Calculated properties

When Ba3Co2Ge4O14 [C2] is calculated with PBE+U, the magnetic moment is 0.00 μB per atom. In experiments on MnCoGa2 (Fm-3m), the saturation moment per atom is 0.335 μB (5 K, magnetometry). When MnCoGa<sub>2</sub> [Fm-3m, No. 225] is calculated with PBEsol, the magnetic moment is 0.37 μB per atom.